{"compound": "Ba₃SnS₄", "space_group": "Pmm2, #25", "system": "at a pressure of 4 GPa", "method": "r2SCAN meta-GGA", "average volume per atom [Å3/atom]": 28}
{"compound": "Ba₂Au₄ZnGaIn₂", "space_group": "C222, #21", "method": "DFT (PBEsol)", "average volume per atom [Å3/atom]": 24}
{"compound": "CuAgMnSiTe₄", "space_group": "I-4, #82", "method": "r2SCAN meta-GGA", "average volume per atom [Å3/atom]": 29}
{"compound": "TiAgF₆", "space_group": "P-1, #2", "system": "under biaxial strain of +1% in the (001) plane", "method": "MACE-MPA-0 (machine-learned potential)", "average volume per atom [Å3/atom]": 16, "expt.": "unstrained TiAgF6 (P-1): volume = 14.10 Å³/atom (diffraction)"}
{"compound": "Zn₂Pb₃S₃Se₂", "space_group": "R-3m, #166", "method": "PET-MAD-S 1.6 (machine-learned potential)", "average volume per atom [Å3/atom]": 23}
{"compound": "WMo", "space_group": "P42/mmc", "method": "HSE06 hybrid DFT", "average volume per atom [Å3/atom]": 16}
{"compound": "CMo₂", "space_group": "P-3m1, #164", "method": "AM05", "average volume per atom [Å3/atom]": 12}
{"compound": "In₄NAs₃", "space_group": "P3m1, #156", "system": "at a pressure of 3 GPa", "method": "HSE06 hybrid DFT", "average volume per atom [Å3/atom]": 24}
{"compound": "LiHg₂BSe₄", "space_group": "I-4, #82", "system": "under biaxial strain of -3% in the (001) plane", "method": "optB88-vdW", "average volume per atom [Å3/atom]": 23}
{"compound": "AuIn2", "space_group": "Fm-3m", "system": "-1.6% uniaxial strain along [111]", "method": "MS1", "average volume per atom [Å3/atom]": 23, "expt.": "unstrained AuIn2 (Fm-3m): volume = 22.91 Å³/atom (diffraction)"}
{"compound": "CaMgCd₂O₄", "space_group": "Cmmm, #65", "method": "MACE-MPA-0 (machine-learned potential)", "average volume per atom [Å3/atom]": 13}
{"compound": "LaYGeMoO8", "space_group": "I-4", "method": "HSE06 hybrid DFT", "average volume per atom [Å3/atom]": 13}
{"compound": "Cs2TlVSe4", "space_group": "I-42m", "system": "at 2 GPa", "method": "mBEEF", "average volume per atom [Å3/atom]": 34}
{"compound": "Na₂CdS₂", "space_group": "P3m1, #156", "method": "r2SCAN meta-GGA", "average volume per atom [Å3/atom]": 22}
{"compound": "Ba₂HgO₂Br₂", "space_group": "C2/m, #12", "system": "under uniaxial strain of -1.2% in the [001] direction", "method": "r2SCAN+D4", "average volume per atom [Å3/atom]": 26}
{"compound": "MoWSeS₃", "space_group": "Cm, #8", "method": "HSE06+D3(BJ)", "average volume per atom [Å3/atom]": 17}
{"compound": "V₄CrFe", "space_group": "P4/mmm, #123", "system": "under biaxial strain of +2% in the (001) plane", "method": "DFT-LDA", "average volume per atom [Å3/atom]": 12}
{"compound": "InAl₅P₆", "space_group": "C222, #21", "method": "r2SCAN meta-GGA", "average volume per atom [Å3/atom]": 21}
{"compound": "Ga₃BN₄", "space_group": "P-43m, #215", "method": "BEEF-vdW", "average volume per atom [Å3/atom]": 10}
{"compound": "vacancy-ordered double perovskite Cs₂HfI₆", "method": "HSE06 hybrid DFT", "average volume per atom [Å3/atom]": 47, "expt.": "volume = 43.46 Å³/atom (diffraction)"}
{"compound": "BaAuAs", "space_group": "P-6m2, #187", "method": "PET-OMat-S (machine-learned potential)", "average volume per atom [Å3/atom]": 28}
{"compound": "Mg₂SiGeSe₆", "space_group": "R3, #146", "method": "r2SCAN meta-GGA", "average volume per atom [Å3/atom]": 22}
{"compound": "YWO₄", "space_group": "Cmmm, #65", "system": "under biaxial strain of -3% in the (001) plane", "method": "HSE06 hybrid DFT", "average volume per atom [Å3/atom]": 12}
{"compound": "TiPdPtIn", "space_group": "F-43m, #216", "method": "HSE06 hybrid DFT", "average volume per atom [Å3/atom]": 16}
{"compound": "MgCd₂Te₃", "space_group": "Cmc2₁, #36", "system": "under uniaxial strain of -1.5% in the [001] direction", "method": "r2SCAN+D3(BJ)", "average volume per atom [Å3/atom]": 34}
{"compound": "Pb₅S₃Se₂", "space_group": "R-3m, #166", "system": "under uniaxial strain of -1.5% in the [0001] direction", "method": "HSE06 hybrid DFT", "average volume per atom [Å3/atom]": 28}
{"compound": "GaAlAsN", "space_group": "P3m1", "method": "PET-OMAD-S (machine-learned potential)", "average volume per atom [Å3/atom]": 16}
{"compound": "TiRuIrGa", "space_group": "F-43m", "method": "DFT (PBEsol)", "average volume per atom [Å3/atom]": 14}
{"compound": "TaTiCN", "space_group": "Pmn21", "method": "DFT (PBEsol)", "average volume per atom [Å3/atom]": 10}
{"compound": "LiSrSb", "space_group": "P4/nmm, #129", "method": "PET-MAD-S 1.6 (machine-learned potential)", "average volume per atom [Å3/atom]": 28, "expt.": "LiSrSb (Pnma): volume = 27.29 Å³/atom (diffraction)"}
{"compound": "K2Na2GeO4", "space_group": "C2/m", "method": "HSE06 hybrid DFT", "average volume per atom [Å3/atom]": 15}
{"compound": "Pb₄SSe₂Te", "space_group": "P-4m2, #115", "method": "HSE06 hybrid DFT", "average volume per atom [Å3/atom]": 41}